Simulation summary

| formula | space group | theory | mean atomic volume [A^3/atom] | expt. |
|---|---|---|---|---|
| Rh3Ga2Al2 | #166 | PET-OMat-S (machine-learned potential) | 15 | - |
| La3YCo2In2 | Cm | r2SCAN meta-GGA | 26 | - |
| BaFe2Si2 | #139 | DFT (PBEsol) | 18 | - |
| ordered Zn0.75Hg0.25S0.75Te0.25 | #38 | DFT (PBEsol) | 23 | - |
| HfZrTiPtS8 | #10 | rev-vdW-DF2 | 21 | - |
| Sr2Ta2O7 | Cmcm | r2SCAN meta-GGA | 14 | Sr2Ta2O7 (Cmc21): volume = 13.84 Å³/atom (diffraction) |
| Sc4SbTe2S2 | C2/m | DFT (PBEsol) | 23 | - |
| SnSeS | #7 | SevenNet-l3i5+D3(BJ) (machine-learned potential) | 28 | - |
| Hf5Ru4In | #123 | PET-OMat-S (machine-learned potential) | 18 | - |
| HfNb2VN4 | #156 | DFT (PBEsol) | 10 | - |
| Ta2PtAl3 | #194 | BEEF-vdW | 16 | - |
| Pt2Cu | #139 | PET-OMat-S (machine-learned potential) | 14 | - |
| ordered InP0.4Sb0.6 | #44 | DFT (PBEsol) | 31 | - |
| Ca2MgAsSb | #36 | PET-OMAD-S+D3(BJ) (machine-learned potential) | 26 | - |
| CdHg2Zn3Te6 | #25 | Stillinger-Weber (force field) | 31 | - |
| YCu2Ga2 | #69 | r2SCAN meta-GGA | 17 | - |